titanium niobium carbide TiNbC₂ in No. 123 / PET-OMAD-S (machine-learned potential) / Hill-averaged shear modulus GH 159.4 GPa / VRH Young's modulus 396.1 GPa / elastic constant C11 464.5 GPa / elastic constant C12 194.2 GPa / elastic constant C13 106.2 GPa / elastic constant C33 564.3 GPa
rutile SnO₂ in No. 136 / LDA / Hill-averaged shear modulus GH 47.19 GPa / VRH Young's modulus 130.9 GPa / elastic constant C11 194.8 GPa / elastic constant C12 194.4 GPa / elastic constant C13 151.5 GPa [measured: shear modulus 98 GPa (polycrystal, ultrasonic), Young's modulus 262 GPa (single crystal, Voigt-Reuss-Hill average of ultrasonic elastic constants), C11 261.7 GPa (single crystal), C12 177 GPa (single crystal, ultrasonic pulse superposition), C13 156 GPa (single crystal, ultrasonic pulse superposition)]
HfSn₃S₂Se₆ in No. 156 / PBE+D3(BJ) / Hill-averaged shear modulus GH 21.66 GPa / VRH Young's modulus 53.87 GPa / elastic constant C11 113.5 GPa / elastic constant C12 28.32 GPa / elastic constant C13 13.80 GPa
cesium potassium magnesium selenide CsKMgSe₂ in No. 115 / PBEsol / Hill-averaged shear modulus GH 8.75 GPa / VRH Young's modulus 23.54 GPa / elastic constant C11 34.46 GPa / elastic constant C12 22.44 GPa / elastic constant C13 17.32 GPa
Al4B4Sb5As3 in P3m1 / MACE-MPA-0 (machine-learned potential) / Hill-averaged shear modulus GH 30.72 GPa / VRH Young's modulus 80.95 GPa / elastic constant C11 107.1 GPa / elastic constant C12 49.78 GPa / elastic constant C13 52.05 GPa / elastic constant C33 152.2 GPa
ordered Ga₀.₅Al₀.₅Bi in No. 115 / WC (remark: doubtful) / Hill-averaged shear modulus GH 19.00 GPa / VRH Young's modulus 49.76 GPa / elastic constant C11 74.80 GPa / elastic constant C12 21.05 GPa / elastic constant C13 34.66 GPa / elastic constant C33 60.75 GPa
rhombohedral Bi₂Se₃ in No. 166 / PBE+D3(BJ) / Hill-averaged shear modulus GH 24.19 GPa / VRH Young's modulus 60.14 GPa / elastic constant C11 86.94 GPa / elastic constant C12 23.48 GPa / elastic constant C13 25.00 GPa [measured: Bi2Se3 (R-3m): Young's modulus 110.2 GPa (Se-deficient, Bi-rich, c-axis-oriented film on InP(111), nanoindentation)]
barium osmium aluminum oxide Ba₂OsAlO₆ in No. 225 / MACE-MPA-0 (machine-learned potential) (remark: not the ground state) / Hill-averaged shear modulus GH 74.23 GPa / VRH Young's modulus 192.0 GPa / elastic constant C11 219.9 GPa / elastic constant C12 122.3 GPa / elastic constant C44 98.40 GPa / Poisson's ratio (Hill) 0.293